According to DFT-PBEsol, NbMoAl10 in R-3, no. 148 has a DOS within ~0.4 eV of EF of 0.226 states/eV per atom. According to rSCAN, Li4CTe6O in P-62m (remark: doubtful) has a DOS within ~0.4 eV of EF of 0.365 states/eV per atom. At the DFT-PBEsol level, MnFePtNi in Pmm2 (-1.5% biaxial strain in the (001) plane) shows a DOS within ~0.4 eV of EF of 0.987 states/eV per atom and a largest atomic spin magnetic moment of 3.389 Bohr magnetons. According to rSCAN, FeGe2 in Fmmm, no. 69 (remark: doubtful: the run may have ended in a false, metastable or unconverged electronic or spin state) has a DOS within ~0.4 eV of EF of 0.312 states/eV per atom and a largest atomic spin magnetic moment of 1.847 Bohr magnetons. Experimentally, FeGe2 (tetragonal Al2Cu type, I4/mcm) has an ordered moment of 1.2 μB (for Fe). According to DFT-r2SCAN, Pb3CdTe4 in I4/mmm, no. 139 has a DOS within ~0.4 eV of EF of 0.199 states/eV per atom and a ΔE relative to the Imma configuration of 5.508 meV/atom. According to BLYP, Mo7CrN8 in P3m1, no. 156 ((0001) plane strained biaxially by +3.6%, remaining dimensions unchanged) (remark: doubtful: the average over energy may be far from the value at the Fermi level itself, and can even change the other way) has a DOS within ~0.4 eV of EF of 0.478 states/eV per atom. At the PBE+D3(BJ) level, HfSeTe in Cm, no. 8 (54% unlike-species pairs, Cm ordering) shows a DOS within ~0.4 eV of EF of 0.200 states/eV per atom and a ΔE relative to the P3m1 configuration of 7.486 meV/atom. At the PBE+D3(BJ) level, Cu2SSe in P3m1 (-1% biaxial strain in the (100) plane) shows a DOS within ~0.4 eV of EF of 0.347 states/eV per atom. According to DFT-PBEsol, Ba2Cu3O4Cl2 in I4/mmm, no. 139 has a DOS within ~0.4 eV of EF of 0.294 states/eV per atom. According to optB88-vdW, InB2N3 in P63/mmc has a DOS within ~0.4 eV of EF of 0.103 states/eV per atom. At the LDA (VWN) level, TiP in P-6m2, no. 187 shows a DOS within ~0.4 eV of EF of 1.003 states/eV per atom, a spin polarization ratio near the Fermi energy of 0.25 % and a largest atomic spin magnetic moment of 0.266 Bohr magnetons. According to DFT-r2SCAN, PtNi4CuAl6 in Pm (+1.5% uniaxial strain along [010], other dimensions held) has a DOS within ~0.4 eV of EF of 0.316 states/eV per atom. According to PBE+D3(BJ), AlB2P3 in P-6m2, no. 187 has a DOS within ~0.4 eV of EF of 0.241 states/eV per atom. At the rVV10 level, ordered PdTe0.5Se0.5S in P2_1, no. 4 (pressurized to 2 GPa) shows a DOS within ~0.4 eV of EF of 0.384 states/eV per atom. At the DFT-PBEsol level, Sn2TaGeO8 in Pmm2 (remark: doubtful: the average over energy may be far from the value at the Fermi level itself, and can even change the other way) shows a DOS within ~0.4 eV of EF of 0.167 states/eV per atom. At the PBE+D3(BJ) level, Ti3MoS8 in P-6m2, no. 187 (uniaxial ε_[11-20] = +2.4%, ε⊥ = 0) (remark: doubtful) shows a DOS within ~0.4 eV of EF of 0.281 states/eV per atom. According to DFT-PBEsol, Ag2In in Pmm2, no. 25 has a DOS within ~0.4 eV of EF of 0.301 states/eV per atom. According to DFT (LDA), Os2B3C in Pmn2_1, no. 31 (pressurized to 4 GPa) has a DOS within ~0.4 eV of EF of 0.369 states/eV per atom. At the RPBE level, Ti8C5 in R-3m (+0.75% uniaxial strain along [0001]) shows a DOS within ~0.4 eV of EF of 0.509 states/eV per atom. According to WC, TaPt3Se8 in P2/m, no. 10 (remark: doubtful: the average over energy may be far from the value at the Fermi level itself, and can even change the other way) has a DOS within ~0.4 eV of EF of 0.365 states/eV per atom. According to WC, HfNb7N8 in P2/m, no. 10 has a DOS within ~0.4 eV of EF of 0.408 states/eV per atom. According to AM05, Ti3TaSi8 in Cm, no. 8 (uniaxial strain ∥ [010]: +3.6%) has a DOS within ~0.4 eV of EF of 0.340 states/eV per atom. At the SCAN level, orthorhombic La2CuO4 shows a DOS within ~0.4 eV of EF of 0.143 states/eV per atom. According to DFT (LDA), BeVMn in Ama2, no. 40 (under biaxial strain of +1.5% in the (001) plane) has a DOS within ~0.4 eV of EF of 0.865 states/eV per atom.